orthorhombic Nb2PtPd3 in Pmm2 | DFT-PBEsol | volume 15 Å³ per atom
orthorhombic cesium lead bromide, uniaxial [001] strain of -0.8% | vdW-DF3-opt2 | volume 37 Å³ per atom [experiment: unstrained CsPbBr3 (Pnma): volume 39.66 Å³/atom (293 K, diffraction)]
CsCaSbBr6 in P312 | DFT (LDA) | volume 38 Å³ per atom
trigonal ordered Hf0.2Zr0.8S0.6Se1.4 in P3m1, uniaxial [11-20] strain of +3% | CHGNet 0.3.0+D3(BJ) (machine-learned potential) | volume 24 Å³ per atom
tetragonal CsNaPo in P4/nmm | DFT-PBEsol | volume 42 Å³ per atom
tetragonal cadmium telluride in P4_2/mnm | DFT-r2SCAN | volume 37 Å³ per atom [experiment: CdTe (F-43m): volume 34.01 Å³/atom (diffraction)]
tetragonal Co2PtPdSi2 in P4mm, uniaxial [110] strain of +1.5% | PET-OMat-S (machine-learned potential) | volume 13 Å³ per atom
orthorhombic CuAl5 in Pmmm | DFT-PBEsol | volume 15 Å³ per atom
tetragonal In2Sc2Zr in I4/mmm | TM | volume 23 Å³ per atom
tetragonal IrSn2 in I4/mcm | DFT-r2SCAN | volume 20 Å³ per atom [experiment: IrSn2 (Fm-3m): volume 21.22 Å³/atom (diffraction)]
tetragonal Ba2Y2LiAg3 in I4mm, uniaxial [001] strain of -0.5% | DFT-PBEsol | volume 27 Å³ per atom
alpha-magnesium sulfate, at a pressure of 7.5 GPa | PET-OMAD-S (machine-learned potential) | volume 10 Å³ per atom [experiment: MgSO4 (Cmcm) at ambient pressure: volume 11.03 Å³/atom (300 K, diffraction)]
SrNiSiN in P4/nmm | DFT-PBEsol | volume 15 Å³ per atom
tetragonal TaRu2Cu in I-4m2 | DFT-HSE06 | volume 14 Å³ per atom
monoclinic Cu2GeS3 in Cc, -1.5% biaxial strain in the (001) plane | HISS | volume 18 Å³ per atom
monoclinic potassium fluoroselenite in P2_1/m, uniaxial [100] strain of +0.8% | DFT-HSE06 | volume 19 Å³ per atom